{"formula": "C₄HfPZr₇", "sg": "R3m, No. 160", "xc": "MACE-MPA-0 (machine-learned potential)", "remark": "without LO-TO splitting", "top zone-centre optical mode [cm-1]": 503}
{"formula": "CaIn2O4", "sg": "Fd-3m", "xc": "MACE-MPA-0 (machine-learned potential)", "remark": "without LO-TO splitting", "top zone-centre optical mode [cm-1]": 556}
{"formula": "Zr5Al2C3", "sg": "R-3m", "xc": "PET-OMAD-S (machine-learned potential)", "remark": "without LO-TO splitting", "top zone-centre optical mode [cm-1]": 574}
{"formula": "Sc5CN4", "sg": "I4/m", "xc": "PET-OMAD-S (machine-learned potential)", "remark": "without LO-TO splitting", "top zone-centre optical mode [cm-1]": 580}
{"formula": "Cl", "sg": "Cmce, No. 64", "case": "at a pressure of 1.5 GPa", "lab value": "Cl (Cmce) at ambient pressure: highest zone-centre phonon = 539 cm⁻¹ (Raman spectroscopy)", "xc": "PET-OMAD-S+D3(BJ) (machine-learned potential)", "remark": "doubtful: it relaxed to a cell whose proportions differ from the given one's by over 8%; without LO-TO splitting", "top zone-centre optical mode [cm-1]": 463}
{"formula": "Ru5Co3", "sg": "Im-3m", "xc": "PBEsol", "remark": "doubtful; without LO-TO splitting", "top zone-centre optical mode [cm-1]": 258}
{"formula": "Ba₂BiO₆Sc", "sg": "Fm3̄m, No. 225", "xc": "PBEsol", "remark": "without LO-TO splitting", "top zone-centre optical mode [cm-1]": 710}
{"formula": "LiPt₆Ti", "sg": "P4/mmm, No. 123", "xc": "PET-OMat-S (machine-learned potential)", "remark": "without LO-TO splitting", "top zone-centre optical mode [cm-1]": 366}
{"formula": "Fe5RhPt2", "sg": "I4/mmm", "xc": "MACE-MPA-0 (machine-learned potential)", "remark": "without LO-TO splitting", "top zone-centre optical mode [cm-1]": 236}
{"formula": "NaS₂Sc", "sg": "P6₃/mmc, No. 194", "xc": "SevenNet-l3i5 (machine-learned potential)", "remark": "without LO-TO splitting", "top zone-centre optical mode [cm-1]": 380}
{"formula": "Bi₂Ca₂O₇", "sg": "C2/m, No. 12", "xc": "SevenNet-0 (machine-learned potential)", "remark": "without LO-TO splitting", "top zone-centre optical mode [cm-1]": 631}
{"formula": "Cu₅Ir", "sg": "Amm2, No. 38", "xc": "PET-OMat-S (machine-learned potential)", "remark": "without LO-TO splitting", "top zone-centre optical mode [cm-1]": 246}